Computed values

compound; space group; system; method; remark; result; experimental value
wurtzite ZnSe; P63mc; -; DFT (LDA); -; calculated band gap Eg 1.33 eV; band gap = 2.8 eV (wurtzite)
defect chalcopyrite CdAl2S4; I-4; +2.4% biaxial strain in the (110) plane; DFT-PBEsol; doubtful; directionally averaged hole effective mass (harmonic mean) 1.439 m_0; -
CsCl-type FeTi; -; under 4 GPa pressure; PW91; -; average volume per atom 12.6 Å³/atom; FeTi (Pm-3m) at ambient pressure: volume = 13.18 Å³/atom (diffraction)
NbMoN2; P-3m1; +3% biaxial strain in the (11-20) plane, other dimensions held; DFT (LDA); -; electronic density of states near the Fermi level (within about 0.2 eV) 0.436 states/eV per atom; -
B1 zirconium(III) nitride; -; -; DFT (r2SCAN); without LO-TO splitting; highest phonon wavenumber at q = 0 (without LO–TO splitting) 488 cm-1; -
manganese monoarsenide; Pnma, orthorhombic; (001) biaxial strain, ε = -1.5%; PET-OMat-S (machine-learned potential); -; average volume per atom 14.0 Å³/atom; -
Co3SeSi2S; R3m, rhombohedral; -; DFT (r2SCAN); -; "electronic density of states near the Fermi level (within about 0.2 eV) 0.267 states/eV per atom; spin polarisation of the electronic states near the Fermi level 92.15 %; maximum spin magnetic moment on a single atom 0.388 μ_B"; -
CuAu-ordered In0.5Ga0.5Sb; P-4m2, tetragonal; -; DFT-PBE; -; lowest q = 0 optical phonon frequency ν_opt (minus sign if imaginary) 42.83 cm-1; -